Calculated properties

Q: What does r²SCAN+rVV10 give for monoclinic As$_{12}$Nd$_{11}$Se$_{11}$ (Pm)?
A: The volume is 24.0 Å³/atom.

Q: What does DFT (r2SCAN) give for monoclinic O$_6$Si$_2$Ti (C2)?
A: The volume is 14.3 Å³/atom.

Q: What does DFT (r2SCAN) give for hexagonal Fe$_4$GaSb (P-62m)?
A: The volume is 16.4 Å³/atom.

Task: estimate the DFT (r2SCAN) result for orthorhombic GdO$_6$V$_3$ (P2$_1$2$_1$2$_1$).
Answer: volume 10.9 Å³/atom

Q: What does DFT (r2SCAN) give for GaAl5O9 (C2/m)?
A: The volume is 9.6 Å³/atom.

Q: What does DFT (r2SCAN) give for tetragonal Ba$_6$O$_8$Ru (I4/mmm)?
A: The volume is 18.6 Å³/atom.

In the lab, Li2CdGeO4 (Pmn21) shows a volume of 11.65 Å³/atom (diffraction).
Task: estimate the DFT (r2SCAN) result for Li2CdGeO4 (I-42m).
Answer: volume 11.4 Å³/atom

In experiments on V2O5 (Pmmn), the volume is 12.91 Å³/atom (diffraction).
Task: estimate the r²SCAN+U result for B-vanadium pentoxide (C2/c).
Answer: volume 10.2 Å³/atom

Task: estimate the DFT (r2SCAN) result for tetragonal Nb$_2$O$_8$TiZn (P-4m2).
Answer: volume 12.6 Å³/atom

Task: estimate the DFT (r2SCAN) result for CaZnGa4O8 (F-43m).
Answer: volume 11.1 Å³/atom

Task: estimate the DFT (r2SCAN) result for Ti5O2 (C2/c).
Answer: volume 12.9 Å³/atom

Q: What does r²SCAN+rVV10 give for Lu2ZnSe4 (Pnma)?
A: The volume is 25.5 Å³/atom.

Q: What does DFT (r2SCAN) give for trigonal BaI$_6$Mg$_2$ (P-31m)?
A: The volume is 41.5 Å³/atom.

Q: What does hybrid DFT (HSE06) give for triclinic Ag$_4$Br$_4$Ge$_3$H$_{12}$I$_8$P$_4$Sn (P1)?
A: The volume is 28.1 Å³/atom.

Experimentally, AlAs (F-43m) has a volume of 22.67 Å³/atom (diffraction).
Task: estimate the r²SCAN+rVV10 result for AlAs (aluminum arsenide).
Answer: volume 22.7 Å³/atom

Q: What does DFT (r2SCAN) give for orthorhombic B$_6$Cr$_5$Si$_2$ (Amm2)?
A: The volume is 9.1 Å³/atom.

Task: estimate the DFT (r2SCAN) result for tetragonal Al$_4$As$_6$MgSi (I-42d).
Answer: volume 23.0 Å³/atom

Q: What does DFT (r2SCAN) give for CaYbNi4 (F-43m)?
A: The volume is 14.8 Å³/atom.

Q: What does DFT (r2SCAN) give for BeAlSiAs3 (C2)?
A: The volume is 20.3 Å³/atom.

Q: What does DFT (r2SCAN) give for rhombohedral LiO$_6$SbY$_2$ (R3)?
A: The volume is 12.8 Å³/atom.

Task: estimate the hybrid DFT (HSE06) result for cubic Cs$_{12}$F$_{10}$SiTe$_3$ (Im-3m).
Answer: volume 31.7 Å³/atom

Q: What does r²SCAN+rVV10 give for rhombohedral Ca$_2$Se$_5$Y$_2$ (R-3m)?
A: The volume is 27.3 Å³/atom.

Q: What does r²SCAN+rVV10 give for hexagonal N$_3$Sc$_4$Si (P6$_3$/mmc)?
A: The volume is 13.1 Å³/atom.

Q: What does r²SCAN+D4 give for orthorhombic NbO$_2$Br (niobium dioxide bromide) (Pnma)?
A: The volume is 19.6 Å³/atom.